Calculated properties

Formula	Symmetry	Theory	V/N [A^3/atom]	lab value
24H-cadmium iodide	-	PBE+D3(BJ)	35.4	volume 35.47 Å³/atom (diffraction)
corundum-type In2O3	R-3c	PBEsol+D3	12.6	volume 12.61 Å³/atom (diffraction)